LaZnAl (space group C2/m) / HSE06 / D(E) averaged from about 0.2 eV below to about 0.2 eV above E_F: 0.353 states/eV per atom
YRh3Cu2 (space group P6/mmm), Hf substituting for Y, 1 in 6 / HSE06 (remark: doubtful: it relaxed to a cell whose proportions differ from the given one's by over 8%) / substitutional energy: -2.90 eV
Rb₂MgCdF₆ (space group P4/mmm), bromine replacing fluorine (next to 2 Cd), 1 in 18 / r2SCAN+D3(BJ)-ATM / substitutional energy: 3.42 eV
Ga₃NAs₂ (space group Pmm2), neutral arsenic vacancy (site 1 of 3), 24-atom cell, from the pure elements / PBEsol / ΔE_f: 2.10 eV
Ir2NiCu2Al3 (space group Cmm2) / r2SCAN / unit-cell parameter a: 5.199 angstrom / unit cell dimension b: 7.611 angstrom / c lattice constant: 5.231 angstrom
tantalum dioxide (space group I4₁/a) / HSE06 / calculated min. direct gap: 1.410 eV; vs lab value: TaO2 (P42/mnm): band gap = 0.3 eV (film, spectroscopic ellipsometry)
BaPdMnGa (space group Cm) / PBEsol / D(E) averaged from about 0.4 eV below to about 0.4 eV above E_F: 0.690 states/eV per atom / spin polarization near E_F: -26.58 % / highest spin moment of any atom: 3.412 μB
Sn2GeSi3N8 (space group Cm), O substituting for N (site 1 of 6), 1 in 16 / PBEsol / substitutional energy: -1.45 eV
YB (space group R3̄m), gallium replacing boron, 1 in 14 / PBEsol / substitutional energy: 0.92 eV
HfFe2Ni3 (space group Imm2) / HSE06 / D(E) averaged from about 0.4 eV below to about 0.4 eV above E_F: 0.439 states/eV per atom / spin polarization near E_F: -18.48 % / highest spin moment of any atom: 3.143 μB / E_mix (ref. HfFe₅ and HfNi₅, both F4̄3m): 24.74 meV/atom
PuPt (space group Cmcm), (001) surface, 12.7 Å film / PET-OMat-S (machine-learned potential) / specific surface energy: 1.07 J/m2
MnPt₅Ni₆(0 1 0) surface (space group Cmmm), 11.2 Å film / PBEsol / work function Φ: 5.33 eV